{"formula": "Hf3CuBa16O24(1-10) surface", "sg": "P-1, triclinic", "xc": "DFT-r2SCAN", "surface formation energy [J/m²]": 0.59}
{"formula": "HgCu2O4", "sg": "P-1, triclinic", "xc": "DFT-HSE06", "calculated minimum direct band gap [eV]": 2.00}
{"formula": "Tl12Sr4Li", "sg": "Im-3m, cubic", "xc": "DFT-r2SCAN", "formation energy from the elements [eV per atom]": -0.32}
{"formula": "CsRbPdTeO5", "sg": "Pmmn", "xc": "DFT-r2SCAN", "formation energy from the elements [eV per atom]": -1.28}
{"formula": "Zr5O6S4(101) surface", "sg": "I4/mmm, tetragonal", "xc": "DFT-r2SCAN", "surface formation energy [J/m²]": 1.08}
{"formula": "Ti4Ag3S8", "sg": "R3m, rhombohedral", "xc": "DFT-r2SCAN", "magnetic moment per atom [Bohr magnetons per atom]": 0.00}
{"formula": "Pd9Co4Fe3V2", "sg": "P4/mmm, tetragonal", "xc": "DFT-r2SCAN", "formation energy from the elements [eV per atom]": -0.12}
{"formula": "Rb2MgZn2Si2H10", "sg": "P-1", "xc": "DFT-r2SCAN", "bulk modulus K [GPa]": 12}
{"formula": "SnSe2O6", "sg": "Pa-3, cubic", "xc": "r²SCAN+rVV10", "crystallographic density D_x [g/cm³]": 4.57, "decomposition energy ΔE_d (compound minus competing phases) [meV atom⁻¹]": -32, "cohesive energy of the solid [eV per atom]": 4.07, "experiment": "density = 4.534 g/cm³ (α, cubic, single crystal, calculated from X-ray cell)"}
{"formula": "KZr3O2N2", "sg": "P63mc", "xc": "DFT-r2SCAN", "magnetic moment per atom [Bohr magnetons per atom]": 0.00}
{"formula": "AcVO4", "sg": "Cmce", "xc": "DFT-HSE06", "calculated energy band gap [eV]": 4.79}
{"formula": "Y4GaZrS4", "sg": "I4/m", "xc": "DFT-PBEsol", "atomic volume [Å^3/atom]": 20.4}
{"formula": "CuNdO3(010) surface", "sg": "Pnma, orthorhombic", "xc": "r²SCAN+U", "surface formation energy [J/m²]": 1.14}
{"formula": "In3SbAsP", "sg": "Cm", "xc": "DFT-HSE06", "calculated energy band gap [eV]": 0.44}
{"formula": "Pt2RhNi3", "sg": "P2/m, monoclinic", "xc": "DFT-r2SCAN", "crystallographic density D_x [g/cm³]": 14.30, "decomposition energy ΔE_d (compound minus competing phases) [meV atom⁻¹]": 26, "cohesive energy of the solid [eV per atom]": 5.20, "DOS(E_F) [per eV per atom]": 0.94}
{"formula": "Cd26NaSe26At", "sg": "F-43m, cubic", "xc": "HSEsol", "calculated energy band gap [eV]": 1.42}
{"formula": "Al12Cd4BaSe9S12", "sg": "Fmm2, orthorhombic", "case": "neutral missing Cd atom", "xc": "r²SCAN+rVV10", "change in net magnetic moment per vacancy [Bohr magnetons]": 0.00}
{"formula": "HfNTe", "sg": "P4/nmm, tetragonal", "xc": "revTPSS", "crystallographic density D_x [g/cm³]": 9.01, "DOS(E_F) [per eV per atom]": 0.47}
{"formula": "2H-GaAs(11-20) surface", "xc": "r²SCAN+rVV10", "surface formation energy [J/m²]": 0.76, "experiment": "GaAs (zinc-blende, F-43m): surface energy = 0.86 J/m² ((110) face)"}
{"formula": "In4Mg3(110) surface", "sg": "I4/mmm, tetragonal", "xc": "r²SCAN+rVV10", "work function Φ [eV]": 4.03}
{"formula": "BiRuO5", "sg": "P1", "xc": "DFT-HSE06", "calculated energy band gap [eV]": 1.13}
{"formula": "MnBe2P2", "sg": "P-3m1", "xc": "r²SCANh", "calculated minimum direct band gap [eV]": 1.90, "crystallographic density D_x [g/cm³]": 3.21, "decomposition energy ΔE_d (compound minus competing phases) [meV atom⁻¹]": -53}
{"formula": "HfCu2I6", "sg": "P1, triclinic", "xc": "r²SCAN+D4", "atomic volume [Å^3/atom]": 35.5}
{"formula": "τ1-Al3Fe3Si2", "xc": "DFT-r2SCAN", "atomic volume [Å^3/atom]": 12.5}
{"formula": "ThGeO(021) surface", "sg": "Cmcm, orthorhombic", "xc": "RPBE", "ΔE_ads of undissociated NH3 at the RPBE level [eV]": -0.69}
{"formula": "BiAg2O4", "sg": "I4_1/a, tetragonal", "xc": "DFT-HSE06", "calculated energy band gap [eV]": 0.00}
{"formula": "Au", "sg": "Cmmm, orthorhombic", "xc": "r²SCAN+rVV10", "atomic volume [Å^3/atom]": 18.7, "experiment": "Au (Fm-3m): volume = 16.88 Å³/atom (293 K, diffraction)"}
{"formula": "VAg3S4", "sg": "P-43n, cubic", "xc": "DFT-HSE06", "calculated minimum direct band gap [eV]": 0.45, "calculated E_g (with SOC) [eV]": 0.44}
{"formula": "OsSn16Ti7O48", "sg": "Cmmm, orthorhombic", "xc": "DFT-HSE06", "remark": "the magnetic order is undecided", "magnetic moment per atom [Bohr magnetons per atom]": 0.03}
{"formula": "α-LiFeO2-type InLiO2", "xc": "r²SCAN+rVV10", "formation energy from the elements [eV per atom]": -2.00}
{"formula": "Al4Cu4TeS7", "sg": "Pm, monoclinic", "case": "interstitial H atom", "xc": "the study of a defect (r²SCAN, against HSE06's band edges)", "defect formation energy at mid-gap under the most favorable growth conditions [eV]": 1.38}
{"formula": "Al2GaGe2As3(11-23) surface", "sg": "R3m, rhombohedral", "xc": "DFT-r2SCAN", "surface formation energy [J/m²]": 0.97}